When ThGaBi (space group Cmcm) is calculated with r²SCAN+rVV10, the formation energy is -0.41 eV/atom.

When CoSb2O3Br2 (space group P-1) is calculated with r²SCAN+rVV10, the density is 5.25 g/cm³, the energy above competing phases is -15 meV/atom and the cohesive energy is 3.94 eV/atom.

We ran r²SCAN+rVV10 on NaPb2BiTe4 (space group P2/m) and found that its magnetic moment is 0.00 μB/atom.

When SnGeP4 (space group Pnma) is calculated with r²SCANh, the computed least direct gap is 1.67 eV and the density is 3.60 g/cm³.

When Sr5Hg7Ti12O36 (space group Imm2) is calculated with HSE06, the computed least direct gap is 3.54 eV.

We ran PBEsol on PdAsS (space group P2_13) and found that its density is 6.82 g/cm³ and its states at Fermi level is 0.51 per eV per atom.

When LaCuSb2 (space group P4/nmm) is calculated with PBEsol, the magnetic moment is 0.00 μB/atom.

When Ba16Re6O37 (space group C2/m) is calculated with r²SCAN, the electron effective mass is 1.33 m_e.

When YRuSi (space group Pnma) is calculated with r²SCAN, the Fermi velocity is 2.77 10⁵ m/s.

We ran PBEsol on Ca3Sc5Al4 (space group P4/mmm) and found that its lowest optical vibration at Γ is 54 cm⁻¹, its highest vibration at Γ, without the longitudinal shift is 285 cm⁻¹ and its frequency of Ca in step with its own copies is 98 cm⁻¹.

We ran PBEsol on monoclinic neodymium dititanate (space group P2_1) and found that its density is 6.14 g/cm³. As measured, Nd2Ti2O7 (P21/m) has a density of 5850 kg/m³.

We ran r²SCAN+rVV10 on CsBi2ClF6 (space group P-3m1) (remark: without LO-TO splitting) and found that its highest zone-center phonon is 499 cm-1.

When Heusler Rh2MnGe is calculated with r²SCAN, the volume is 13.8 Å³/atom.

When PbCdI4 (space group C2/m) is calculated with r²SCAN+rVV10, averaged at 300 K, the mean hole mass is 0.94 mₑ.

We ran r²SCAN on Ga4GeS4 (space group I-4) and found that its hole mass in the heaviest direction is 1.42 mₑ, its density-of-states mass of the holes is 5.34 mₑ, its holes' distance to the next band at their edge is 0.31 eV and its holes' least distance to the next band, among the states near their edge is 0.00 eV.

When BaTc4P2 (space group Cmmm) is calculated with r²SCAN, the magnetic moment is 0.00 μB/atom.

When CaSnSiS4 (space group Pnma) is calculated with r²SCAN+rVV10, the volume is 25.0 Å³/atom.

We ran r²SCAN on LiRaCl3 (space group P4/mbm) and found that its volume is 24.3 Å³/atom.

When LaBO3 (lanthanum orthoborate) (space group R3m) is calculated with r²SCAN, of the electrons alone, at long wavelengths, the refractive index is 1.936 and the birefringence is 0.134. Experimentally, LaBO3 (Pnma) has a refractive index of 1.8 (at 589 nm, least principal value).

We ran PBEsol on LuCuSn (space group P6_3mc) and found that its density is 9.97 g/cm³ and its states at Fermi level is 0.14 per eV per atom.

We ran r²SCAN on PbGe2S4 (space group Ama2) and found that its electronic permittivity is 7.92.

We ran r²SCAN on B31 manganese monophosphide and found that its formation energy is -0.56 eV/atom. In the lab, it shows a formation enthalpy of -103.9 kJ/mol (powder).

We ran r²SCAN with independent particles and HSE06's gap, at 589 nm on LiMoO2(AsO4) (space group Pna2_1) and found that its birefringence at 589 nm, if that lies below the direct gap is 0.126 and its refractive index at 589 nm, if that lies below the direct gap is 1.92.

When CsAgSnF6 (space group P312) is calculated with r²SCAN with independent particles and HSE06's gap, where absorption reaches 1 per μm (remark: 1.13 eV above the gap), the photon energy at which absorption reaches 1 per μm is 5.77 eV.